In3PAs2 [I-4m2], (100) surface, 8.5 Å film by revTPSS -> EA 3.93 eV
WSSe, 2D sheet by DFT (PBE) (remark: doubtful) -> EA 3.09 eV
ordered GeS0.5Se0.5, neutral S_Se defect in a sheet, calculated in a cell of 36 atoms by HSE06 hybrid DFT -> EA 3.03 eV
cadmium germanium nitride, (11-20) surface slab, about 8 Å thick, orientation given in the ordered crystal's axes, with mercury in place of the outermost cadmium by DFT-LDA -> EA 5.37 eV
wurtzite magnesium selenide (10-10), 7.3 Å thick layer by r2SCAN+D3(BJ) -> EA 3.23 eV
ScAl5N6 (010) [C2/m], 8.8 Å thick layer by HSE06 hybrid DFT -> EA 3.56 eV
barium metaantimonate (11-20) [P-31m], 8.1 Å thick layer by r2SCAN meta-GGA -> EA 4.44 eV
MgSn3O4 [Pmm2], 2D sheet, 2 layers thick by DFT-LDA (remark: doubtful) -> EA 3.73 eV
boron nitride [P-6m2], 2D sheet, 3 layers thick by rev-vdW-DF2 -> EA 1.57 eV [experiment: BN (cubic, F-43m): electron affinity = -0.3 eV]
ScCu2AlO4 (11-20) [P-3m1], 7.5 Å thick layer by DFT-LDA -> EA 2.78 eV
cubic SrF2 [Fm-3m], (110) surface, 4.1 Å film by HSE06@PBE -> EA 1.02 eV
Cs2Ga2Br3Cl3 (110) [Fmm2], 7.5 Å thick layer by r2SCAN meta-GGA -> EA 2.85 eV
lonsdaleite (carbon) [P6_3/mmc], (0001) surface, 10.4 Å film with H-terminated surfaces by r2SCAN+D3(BJ) -> EA 0.44 eV
SnGeTe2 [Cm], (010) surface, 8.5 Å film by HSE06@PBE -> EA 3.80 eV
gamma-aluminum trihydride (010), 7.3 Å thick layer by revPBE+D3(BJ) (remark: doubtful: the cells may differ in a second way, such as a distortion that only some of them made, so their differences needn't come from the stated change) -> EA 3.88 eV
In2AlSb3 (100) [I-4m2], 6.9 Å thick layer by HSE06@PBE -> EA 4.29 eV
rhombohedral antimony(III) iodide, 2D sheet, 2 layers thick by HSE06@PBE -> EA 3.69 eV
tetragonal strontium tungsten oxide (001), 11.8 Å thick layer by r2SCAN meta-GGA -> EA 2.75 eV
tungsten(IV) sulfide, neutral V_W defect in a sheet, calculated in a cell of 36 atoms by DFT (PBE) -> EA 5.36 eV
gamma-indium(II) selenide [R3m], 2D sheet, 2 layers thick by rev-vdW-DF2 -> EA 4.86 eV [experiment: InSe (layered, R3m): electron affinity = 4.45 eV (few layers)]
diamond-cubic germanium (111), 6.6 Å film with H-terminated surfaces by r2SCAN meta-GGA -> EA 3.80 eV
Mg2SSe [R3m], (11-20) surface, 18.2 Å film by DFT-LDA -> EA 3.62 eV
ordered PbSe0.5S0.5 (110) [P4/mmm], 9.2 Å thick layer by PBE0@PBE -> EA 3.20 eV
trilithium bismuthide, (0001) surface slab, around 8 angstroms thick, outermost lithium swapped out for sodium by HSE03 -> EA 1.77 eV
LuAuSn (110) [F-43m], 4.6 Å thick layer by DFT (PBE) -> EA 3.20 eV
gallium monophosphide, (110) surface slab, around 12 angstroms thick, outermost phosphorus swapped out for arsenic by PW91 -> EA 3.84 eV
ditantalum pentoxide (010) [Cmmm], 19.7 Å thick layer by DFT (PBEsol) -> EA 4.76 eV [experiment: Ta2O5 (phase not stated): electron affinity = 3.3 eV]
diamond cubic Si [Fd-3m], (001) surface, 5.5 Å film, hydrogen-capped by HSEsol -> EA 3.18 eV
GeBiSbTe4 [P2/m], 2D sheet, 2 layers thick by rev-vdW-DF2 -> EA 4.39 eV
ordered Sb2Se1.5Te1.5 (010) [C2/m], 8.3 Å thick layer by r2SCAN+D3(BJ) -> EA 4.11 eV
wurtzite indium monoantimonide (10-10), 4.0 Å thick layer by DFT (PBEsol) -> EA 3.73 eV [experiment: InSb (phase not stated): electron affinity = 4.59 eV (77 K)]
molybdenum sulfoselenide [C2/m], 2D sheet, 2 layers thick by DFT-LDA -> EA 4.36 eV